crystal & space group & case & theory & remark & net magnetic moment μ [μB per atom] & expt. \\
\hline
Ba2FeGaF9 & P21 & - & DFT (r2SCAN) & - & 0.31 & - \\
Co$_{3}$Ni$_{3}$Cd$_{2}$C$_{2}$ & P4mm & (110) plane strained biaxially by +1% & DFT (LDA) & - & 0.00 & - \\
Ti2CrN3 & Immm & +0.8% biaxial strain in the (001) plane & DFT-PBEsol & - & 0.31 & - \\
V3Mn3Ga2N2 & P-4m2 & -1.5% biaxial strain in the (110) plane & DFT-PBEsol & - & 0.38 & - \\
TiCo & Pm-3m & +1.5% biaxial strain in the (001) plane, other dimensions held & DFT (r2SCAN) & - & 0.43 & - \\
PbV$_{3}$O$_{8}$ & Cmmm & - & hybrid DFT (HSE06) & - & 0.25 & - \\
cobalt monoxide & R3m & (0001) plane strained biaxially by -3% & DFT (r2SCAN) & - & 0.00 & - \\
Bi$_{2}$RuAlO$_{6}$ & P4/mmm & 8 GPa & vdW-DF-C09 & - & 0.05 & - \\
Pd$_{2}$FeCo & Pmm2 & - & RPBE & - & 1.35 & - \\
LaMnAu$_{2}$ & P4/mmm & (001) plane strained biaxially by +1% & DFT-PBEsol & - & 1.03 & - \\
WVS2Se2 & P3m1, trigonal & +2.4% biaxial strain parallel to (0001) & DFT (LDA) & - & 0.08 & - \\
MoOS & F$\bar{4}$3m & [001]–[110] shear strain: +5.4% & DFT-PBEsol & - & 0.67 & - \\
Mn$_{2}$CoPd & P$\bar{6}$m2 & - & DFT-PBE & not the ground state & 2.31 & - \\
CaMn$_{2}$SbBi & P3m1 & +1.6% [11$\bar{2}$0] uniaxial strain & DFT (LDA) & - & 0.00 & - \\
KFeSSe & Cc & (001) plane strained biaxially by +2.4% & DFT-PBEsol & not the ground state & 0.67 & - \\
antiperovskite tetracobalt nitride & - & - & DFT (LDA) & - & 1.21 & - \\
Cr3FeO6 & R3 & - & DFT-PBEsol & - & 0.20 & - \\
κ-Fe3AlC & Pm-3m & -2.25% biaxial strain in the (110) plane, other dimensions held & DFT-PBE & - & 0.60 & - \\
cerium hexaboride & Pm$\bar{3}$m & - & DFT-PBE & - & 0.11 & - \\
Cr$_{4}$OS$_{3}$Cl$_{4}$ & Pmm2 & cell parameters taken from Cr$_{4}$OS$_{3}$Br$_{4}$ & DFT (LDA) & - & 1.00 & - \\
MnFe$_{2}$Pt$_{3}$Ni$_{6}$ & Pmm2 & [001]–[100] shear strain: +3% & DFT-PBE & - & 1.21 & - \\
NiCu & C2/m & - & revTPSS & - & 0.12 & - \\
NaCrTeS$_{4}$ & P2/m & - & DFT (r2SCAN) & - & 0.43 & - \\
CaTi$_{2}$S$_{4}$ & Imma & - & DFT (LDA) & - & 0.00 & - \\
Mn$_{6}$SnGeC$_{2}$ & P4/mmm & - & DFT-PBE & - & 0.64 & MnSn0.166667Ge0.166667C0.333333 (alloy, Pm-3m): saturation moment per atom 0.144 μB (1.8 K, isothermal magnetization M(H)) \\
MnPd & Pm$\bar{3}$m & cell parameters taken from MnHg & DFT (LDA) & - & 0.00 & - \\
InFeO$_{3}$ & R$\bar{3}$c & cell parameters taken from InAlO$_{3}$ & DFT-PBEsol & - & 0.44 & - \\
Sr$_{2}$MnFeO$_{6}$ & P4/mmm & (001) plane strained biaxially by +1.5% & r2SCAN+rVV10 & - & 0.70 & - \\
Co$_{3}$GeSnS$_{2}$ & R$\bar{3}$m & - & DFT (LDA) & doubtful: the smearing may have much effect on the result & 0.00 & - \\
AuMn$_{2}$CoO$_{4}$ & Pmmm & - & LDA (VWN) & - & 1.14 & - \\
Mg$_{2}$MnGaO$_{5}$ & Ima2 & - & PBE+U & - & 0.00 & - \\
Ag$_{2}$MnSi$_{2}$O$_{6}$ & Fdd2 & - & PBE+U & - & 0.46 & - \\